According to SevenNet-l3i5 (machine-learned potential), GeO8Pb2Si [No. 12] has a V/N of 11.6 Å³/atom.

At the PBE+D3(BJ) level, In5Ga2NAs6 [R3m] shows a V/N of 25.3 Å³/atom.

At the DFT-LDA level, CoNi4Si10 [No. 87] (pressure: 5 GPa) shows a V/N of 12.3 Å³/atom.

According to r2SCAN meta-GGA, Hf2O9Pb3Zr [No. 65] has a V/N of 14.2 Å³/atom.

At the PET-OMAD-S+D3(BJ) (machine-learned potential) level, CdHg2S4Zn [No. 38] (+1.5% isotropic strain within the (100) plane) shows a V/N of 23.1 Å³/atom.

At the PET-MAD-S 1.6 (machine-learned potential) level, cubic perovskite LaO3Ti shows a V/N of 12.1 Å³/atom. In the lab, it shows a volume of 12.05 Å³/atom (diffraction).

According to DFT (PBEsol), Co2RuSi3V3 [No. 44] (+2.4% isotropic strain within the (001) plane) has a V/N of 14.2 Å³/atom.

According to DFT-LDA, NTa [No. 186] has a V/N of 12.5 Å³/atom. Experiment gives NTa (P6/mmm) a volume of 11.28 Å³/atom (diffraction).

At the MACE-MPA-0 (machine-learned potential) level, H6PtRb2 [No. 225] shows a V/N of 17.0 Å³/atom.

According to r2SCAN meta-GGA, Ge5Si11 [No. 6] (+2% isotropic strain within the (010) plane) has a V/N of 21.5 Å³/atom.

According to GFN1-xTB (tight binding), Ge3Si2Sn3 [No. 25] (uniaxial strain ε = +2% along [010]) has a V/N of 26.9 Å³/atom.

According to DFT (PBE), B20 NiSi [No. 198] has a V/N of 11.6 Å³/atom. Experimentally, NiSi (Pnma) has a volume of 12.09 Å³/atom (diffraction).

At the Stillinger-Weber (force field) level, Hg2STe [No. 156] (+0.5% isotropic strain within the (0001) plane) shows a V/N of 29.2 Å³/atom.

At the PET-OMAD-S+D3(BJ) (machine-learned potential) level, HfO8Si3 [No. 12] shows a V/N of 8.8 Å³/atom.

At the PBE+U+D3(BJ) level, AgCu3OS [No. 160] shows a V/N of 16.5 Å³/atom.

According to PET-OMat-S (machine-learned potential), CuNiO2 [No. 115] has a V/N of 10.8 Å³/atom.